Calculated properties

## SnSi<sub>4</sub>C<sub>5</sub> (space group I-4)
GFN1-xTB (tight binding) results
volume: 11.6 Å³/atom

## Al<sub>2</sub>Sn<sub>2</sub>Se<sub>3</sub>S (space group Fmm2)
LAK results
volume: 27.7 Å³/atom

## Cd4MnSe2Te3 (space group Imm2)
PET-OMat-S (machine-learned potential) results
remark: not the ground state
volume: 32.8 Å³/atom

## Ba<sub>3</sub>ZnN<sub>2</sub>O (space group P4/mmm)
r2SCAN results
volume: 22.1 Å³/atom

## VAu4 (space group C2/m)
HSE06 results
volume: 17.2 Å³/atom

## Al<sub>3</sub>PAs<sub>2</sub> (space group Imm2)
GFN1-xTB (tight binding) results
volume: 21.5 Å³/atom

## Cu<sub>2</sub>ZnGeSe<sub>3</sub>Te (space group Cm)
GAM results
volume: 25.5 Å³/atom

## magnesium gallium selenide MgGa<sub>2</sub>Se<sub>4</sub> (space group P-42m)
PBEsol results
volume: 24.8 Å³/atom

## In<sub>4</sub>Se<sub>3</sub>S (space group R3m)
PET-MAD-S 1.6+D3(BJ) (machine-learned potential) results
volume: 28.4 Å³/atom

## Sr<sub>4</sub>SbTe<sub>2</sub>Cl (space group I4/mmm), -1.2% biaxial strain parallel to (100)
PBEsol results
volume: 34.1 Å³/atom

## indium tin antimonide InSnSb (space group P3m1)
r2SCAN results
volume: 29.5 Å³/atom

## zinc lead telluride ZnPb<sub>3</sub>Te<sub>4</sub> (space group R3m)
optPBE-vdW results
volume: 42.1 Å³/atom

## rutile-type ZrO2 (space group P42/mnm), at 8 GPa
SCAN results
volume: 12.4 Å³/atom
experiment: ZrO2 (P21/c) at ambient pressure: volume = 11.72 Å³/atom (diffraction)

## Fe3CoNi2Zn2N2 (space group Fmmm)
PBEsol results
volume: 10.2 Å³/atom

## ZnGeO<sub>3</sub> (space group Amm2)
rigid-ion Morse (force field) results
volume: 14.0 Å³/atom

## B<sub>5</sub>P<sub>3</sub>NSb (space group R3m)
GFN1-xTB (tight binding) results
volume: 11.8 Å³/atom

## ThOsH6 (space group R-3m)
MS-B86bl results
volume: 8.5 Å³/atom

## KNO<sub>2</sub> (space group Amm2)
PBEsol+D3 results
volume: 15.2 Å³/atom
experiment: KNO2 (Cm): volume = 18.41 Å³/atom (diffraction)

## intermetallic NiCo<sub>2</sub>Pd (space group P4mm)
PBEsol results
volume: 11.6 Å³/atom

## SbP<sub>3</sub>S<sub>2</sub>Se<sub>4</sub> (space group Cm)
HSE06+D3(BJ) results
volume: 21.3 Å³/atom

## intermetallic TaRuCoAl (space group P4mm)
r2SCAN results
volume: 13.8 Å³/atom

## magnesium tantalum oxide Mg<sub>4</sub>TaO<sub>5</sub> (space group I4/m)
HSE06 results
volume: 9.9 Å³/atom

## CaCu2Si (space group P63/mmc)
LDA results
volume: 16.8 Å³/atom

## Rb<sub>3</sub>TeF (space group Pm-3m)
PBEsol results
volume: 32.8 Å³/atom

## cristobalite-type AlPO<sub>4</sub> (space group I-4), +1.5% strain applied along the [100] axis
N12-SX results
volume: 17.1 Å³/atom
experiment: unstrained AlPO4 (P3121): volume = 12.86 Å³/atom (diffraction)

## intermetallic TaAg (space group P4/mmm)
r2SCAN results
volume: 17.3 Å³/atom

## ZrW2S5Se (space group Cm), +0.75% biaxial strain in the (001) plane
r²SCAN+rVV10 results
volume: 20.5 Å³/atom

## strontium gallium nitride SrGaN (space group P4/nmm), -1% strain applied along the [100] axis
MACE-MPA-0 (machine-learned potential) results
volume: 19.2 Å³/atom

## magnesium selenide MgSe (space group P4<sub>2</sub>/mnm)
r2SCAN results
volume: 27.3 Å³/atom

## CsRbLi<sub>2</sub>BrCl<sub>3</sub> (space group Cm)
HSE06 results
volume: 30.1 Å³/atom

## RbNaMg2As2 (space group P4mm)
TPSS results
volume: 27.7 Å³/atom

## cesium silver bromide Cs<sub>2</sub>AgBr (space group R3m)
PBEsol results
volume: 48.7 Å³/atom